Computed values

InGa2P2As (Imm2) was studied in PBE, where its ΔHf equals -0.3 eV/atom.

Within PBEsol, zinc blende silver bromide is found to have a theoretical density of 5.397 g/cc, a nearest-neighbor distance averaged over all atoms of 2.657 Å, a unit-cell parameter a of 6.136 Å and a mean Br-site bond distance (CN = 4) of 2.657 Å. Measurements on AgBr (Fm-3m) find a density of 6.47 g/cm³ (single crystal, 293 K).

Within r2SCAN, Ruddlesden-Popper Sr2TiO4 (I4/mmm) (+2% uniaxial strain along [100], other dimensions held) is found to have an elastic strain energy of 3.900 meV per atom and a uniaxial tensile stress (negative in compression) of 4.772 GPa.

Within PBE, Ge2N2O (Cmc21) (+3% biaxial strain parallel to (001)) is found to have a longest Ge–X distance (X = first-shell neighbor) of 1.879 Å and a (001) out-of-plane strain of -0.768 %.

Within MACE-MPA-0 (machine-learned potential), protactinium tetrabromide (I41/amd) is found to have a lowest optical phonon frequency at Γ (imaginary shown as negative) of 14.01 cm⁻¹.

Zn2SSe (P3m1) was studied in PBEsol, where its unit-cell parameter a equals 3.881 Å, its unit cell dimension c equals 25.51 Å, its theoretical density equals 4.825 g/cc, its nearest-neighbor distance averaged over all atoms equals 2.356 Å and its shortest distance between zinc and a neighbouring atom equals 2.320 Å.

Within PBEsol, Ba2PbTiO6 (P4/mmm) (under an applied pressure of 8 GPa) is found to have a volume per atom of 13 Å³ per atom.

ruthenium (Im-3m) was studied in BLYP, where its DOS near EF (about ±0.2 eV) equals 2.228 states/eV per atom and its ⟨vF⟩ equals 3.360 10⁵ m/s.

A sheet of AlPN2 (-0.8% biaxial strain in its plane) was studied in HSE06, where its ionization energy equals 6.8 eV.

Sc5InN6 (Cmmm) was studied in PBE, where its ΔHf equals -1.5 eV/atom.

Within r2SCAN, Ti4CoAlN2 (P-6m2) (uniaxial strain ∥ [0001]: -3%) is found to have a DOS near EF (about ±0.2 eV) of 0.682 states/eV per atom, an elastic strain energy of 10.42 meV per atom and a uniaxial tensile stress (negative in compression) of -8.853 GPa.

Within HSE06@PBE, NaGaSe2 (I4/mcm) is found to have a calculated energy gap of 2.4 eV.

Within PBE+rVV10L, CdZnTe2 (R3m) (+2% biaxial strain in the (0001) plane) is found to have a hole conductivity effective mass (directional harmonic mean) of 0.202 m_0.

alumina (R3m) (uniaxial strain ∥ [11-20]: -0.75%) was studied in PBE, where its volume per atom equals 9 Å³ per atom. As measured, unstrained Al2O3 (R-3c) has a volume of 8.50 Å³/atom (diffraction).

hafnium tetrachloride (P2/c) (+6.75% shear deformation between [010] and [001]) was studied in GLLB-SC, where its calculated direct band gap equals 6.274 eV.

Within LDA, sodium tantalate (R-3) (remark: doubtful) is found to have a hole conductivity effective mass (directional harmonic mean) of 2.323 m_0.

Within RPBE, cesium tetrabromopalladate(II) (P4/mmm) is found to have a volume per atom of 50 Å³ per atom.

SrCr2Ga3 (Cmcm) was studied in PBE, where its largest local spin magnetic moment μ_spin equals 0.810 μB.

Within PBEsol, Ni4N (Pm-3m) is found to have a density of states at the Fermi level of 1.512 states/eV per atom, a DOS spin polarization near EF of -43.42 %, a shear modulus (VRH average) of 72.16 GPa, an isotropic Young's modulus in the Voigt–Reuss–Hill (VRH) scheme of 196.4 GPa, an elastic modulus C11 of 412.8 GPa and an elastic modulus C12 of 147.4 GPa.

Within PBEsol, Sc5AlN6 (C2/m) (remark: doubtful: it includes the strain energy of another functional's geometry) is found to have a ΔHf of -1.9 eV/atom.

Within PET-OMat-S+D3(BJ) (machine-learned potential), antimony selenide (Pnma) (-1.5% biaxial strain parallel to (100)) is found to have an elastic strain energy of 2.812 meV per atom and a mean in-plane normal stress in the tension-positive convention of -1.187 GPa.

Within LDA, SiGe7 (P-43m) (+1.6% biaxial strain in the (111) plane) is found to have a volume per atom of 22 Å³ per atom.

K2SnCl6 (P21/c) was studied in HSE06, where its calculated direct band gap equals 4.218 eV.

Within PBE+D3(BJ), Nb2Re2Se7Te (Pm) (+3% biaxial strain in the (001) plane) is found to have a volume per atom of 22 Å³ per atom.

TaMo2Cu2Al6 (Cm) (+0.8% biaxial strain parallel to (001)) was studied in PET-OMat-S (machine-learned potential), where its volume per atom equals 15 Å³ per atom.

Within LDA, Ag2TaNbO6 (R3) is found to have a ΔHf of -2.4 eV/atom.

Al2NAs (P3m1) was studied in PBE+D3(BJ), where its ΔHf equals -0.4 eV/atom.

Within PBEsol, GdYH2O4 (Pm) is found to have a ΔHf of -2.7 eV/atom.

FeSi-type ruthenium monosilicide was studied in TPSS, where its calculated direct band gap equals 0.355 eV. In experiments on RuSi (P213), the band gap is 0.26 eV (electrical transport).

Within PBEsol, a nanosheet of ordered InSe0.75S0.25 (both in-plane lattice constants changed by +2.4%) is found to have a hole conductivity effective mass (directional harmonic mean) of 3.570 m_0.

Within PET-OMat-S (machine-learned potential), Ag3Ga5 (Amm2) is found to have a lowest optical phonon frequency at Γ (imaginary shown as negative) of 34.25 cm⁻¹.

Ru2IrNi (P3m1) was studied in PET-OMat-S (machine-learned potential), where its ΔHf equals 0.0 eV/atom.